Calculated properties

- ZB InP, ε_biax = -1% in the (110) plane: GFN1-xTB (tight binding) (remark: without LO-TO splitting) ω_max(Γ) 341 cm⁻¹; vs experimental value: unstrained InP (zincblende, F-43m): highest zone-centre phonon 308.2 cm⁻¹ (4.2 K, quoted from earlier work)
- Ge2HfNb (R-3m, #166): HSE V/N 18.7 Å^3/atom
- CdMg3O4 (C2/m, #12), with the lattice vectors of Mg3ZnO4: GGA-PBEsol theoretical direct band gap 3.245 eV
- Co4Ni2AlIn5 (I4/mmm): AM05 DOS within ~0.4 eV of EF 0.687 states/eV per atom
- S2SeTe3Zn6 (Cm, #8): GGA-PBEsol V/N 24.0 Å^3/atom
- W5Ru (Cmmm): r²SCAN EPC constant λ 0.841, electron mean free path at 300 K 3.966 nm
- O6PbSc2Sn (R-3, #148): GGA-PBEsol formation energy from the elements -2.43 eV atom⁻¹
- C2SiZr (P3m1, #156): SOGGA11 (remark: without LO-TO splitting) ω_max(Γ) 778 cm⁻¹
- Be2Zn5S5Te2 (R3m): r²SCAN theoretical direct band gap 0.817 eV
- NiPt3Si8 (Pm-3m, #221): r²SCAN+rVV10 formation energy from the elements -0.39 eV atom⁻¹
- MgSTe3Zn3 (Pmm2, #25): SCAN (remark: doubtful) directional harmonic mean hole mass ⟨1/mh*⟩⁻¹ 0.395 m₀
- AlIr4Sc3 (Im-3m, #229): PET-OMAD-S (machine-learned potential) formation energy from the elements -0.98 eV atom⁻¹